Computed values

At the r2SCAN meta-GGA level, cerium monosilicide (space group #62) shows a computed band gap E_g of 0.00 eV. In the lab, it shows a band gap of 0 eV (FeB type, a metal, no gap). According to GW (G0W0 from r2SCAN), ordered ZnSe0.875S0.125 (space group #216) (start: r²SCAN) has a computed band gap E_g of 2.66 eV. At the HSE06 hybrid DFT level, CoNiNd2O6 (space group #14) (remark: 4f levels left out) shows a computed band gap E_g of 1.46 eV. According to r2SCANh, delafossite silver ferrite (space group #166) has a computed band gap E_g of 2.04 eV. Experiment gives AgFeO2 (R-3m) an optical gap of 1.82 eV (3-layer polytype, powder, diffuse reflectance). At the HSE06 hybrid DFT level, YAsTe (space group #62) shows a computed band gap E_g of 0.58 eV. At the HSE06 hybrid DFT level, In5P3S3 (space group #25) shows a computed band gap E_g of 1.73 eV. According to r2SCAN+rVV10, MgSn2As2 (space group R-3m) has a computed band gap E_g of 0.00 eV. At the HSE06 hybrid DFT level, ordered Ga0.5Al1.5O3 (space group #2) shows a computed band gap E_g of 5.77 eV. In experiments on Ga0.5Al1.5O3 (alloy, R-3c), the band gap is 7.88 eV (film, XPS energy-loss onset). According to HSE06 hybrid DFT, LaVO4 (space group I41/a) has a computed band gap E_g of 4.79 eV. Experiment gives LaVO4 (monoclinic monazite, P21/c) a band gap of 3.5 eV (powder). At the HSE06 hybrid DFT level, Ti12Hf3Ba16SiO48 (space group #8) (no spin) shows a computed band gap E_g of 3.81 eV. According to r2SCAN+U, MoVAlO7 (space group #62) has a computed band gap E_g of 2.69 eV. At the r2SCAN meta-GGA level, Al5Ba3 (space group #194) shows a computed band gap E_g of 0.00 eV. At the GW (G0W0 from r2SCAN) level, palladium thiophosphate (space group #164) (start: r²SCAN) shows a computed band gap E_g of 2.63 eV. Measurements on Pd3P2S8 (P-3m1) find an optical gap of 2.2 eV (approximate value). At the HSE06+D3 level, Pb7Ti12SnO32 (space group Cm) shows a computed band gap E_g of 2.64 eV. According to r2SCAN+rVV10, AlZn2AgTe4 (space group #82) has a computed band gap E_g of 1.46 eV. According to HSE06+D3, Tl2TeO2F4 (space group #12) has a computed band gap E_g of 4.70 eV.